compound & space group & case & functional & remark & result & experimental value \\
\hline
V$_{2}$W$_{3}$CN$_{4}$ & No. 156 & Vac$_{N}^{×}$ center (site 4 of 4), periodic cell with 40 atoms & HSE06 & - & density of states within about 0.4 eV of the Fermi level 0.200 states/eV per atom & - \\
(0001) Sc$_{4}$Ir$_{3}$ surface & No. 166 & 21.9 Å thin film & PET-OMat-S (machine-learned potential) & - & surface energy 0.97 J/m² & - \\
(110) TaCu surface & No. 129 & 7.9 Å thin film & AM05 & doubtful: it includes the strain energy of another functional's geometry & surface energy 2.64 J/m² & - \\
SrMg$_{5}$TeSe$_{5}$ & No. 1 & - & WC & doubtful: it includes the strain energy of another functional's geometry & formation energy -1.37 eV per atom & - \\
SnZnS$_{2}$ & No. 8 & 2D sheet, number of layers: 1 & r²SCAN+D3(BJ) & doubtful & electron affinity 4.03 eV & - \\
La5Ag4Sn & P4/mmm & (110) surface, 10.5 Å film & r2SCAN & - & work function 3.07 eV & - \\
(11$\bar{2}$0) Ta$_{2}$Nb$_{2}$CN surface & No. 156 & 6.2 Å thin film & HSE06 & doubtful: it includes the strain energy of another functional's geometry & surface energy 3.32 J/m² & - \\
TaSi$_{2}$ & No. 153 & Sc$_{Ta}$ center, 1 in every 9 substituted & HSE06 & - & substitution energy 0.31 eV & - \\
PuCl$_{3}$ & No. 176 & La$_{Pu}$ center, 1 in every 6 substituted & r2SCAN & doubtful: it includes the strain energy of another functional's geometry & substitution energy -1.92 eV & - \\
ordered W$_{0.5}$Mo$_{0.5}$SSe & No. 156 & Sb$_{Se}$ center (next to 3 W), 12.5% Sb-doped & TASK & doubtful: the moment doesn't fit the electron count, so bands are partly filled on this k-mesh & theoretical widest gap near the Fermi level 0.816 eV; theoretical gap between filled and empty levels 0.000 eV & W0.5Mo0.5SSe (alloy, P63/mmc): optical gap 1.74 eV (nanostructure, UV-Vis absorbance) \\
(100) ScHf$_{2}$Zn$_{9}$ surface & No. 12 & 12.5 Å thin film & HSE06 & - & density of states within about 0.2 eV of the Fermi level 0.433 states/eV per atom & - \\
(100) TlGaSe$_{2}$ surface & No. 140 & 15.9 Å thin film & WC & doubtful: it includes the strain energy of another functional's geometry & surface energy 0.24 J/m² & - \\